CeSn3 (space group Pm-3m, No. 221); r²SCAN; formation energy: -0.54 eV/atom [expt.: formation enthalpy -234.4 kJ/mol, or -0.6073 eV/atom (powder, direct calorimetry)]